crystal  symmetry  case  method  remark  result  measured
Ti3W3Ir2  Pmm2  (001) in-plane biaxial strain of +2.4%  MACE-MPA-0 (machine-learned potential)  -  strain energy E_s 21.77 meV/atom; average in-plane normal stress (+ tensile, − compressive) 8.854 GPa  -
α-gallium  -  -  MACE-MPA-0 (machine-learned potential)  -  volume per atom 20 A^3/atom  volume 19.47 Å³/atom (diffraction)
VCr3N4  Pmmm  -  GGA-PBE  not the ground state; doubtful  electronic DOS in a window of about ±0.2 eV centered on the Fermi energy 0.699 states/eV per atom; spin polarization near the Fermi level 28.56 %; maximum local spin moment 2.204 μB  -
Zr6TiTe2  P-62m  -  SevenNet-0 (machine-learned potential)  without LO-TO splitting  highest-frequency Γ mode without LO–TO splitting 164 1/cm  -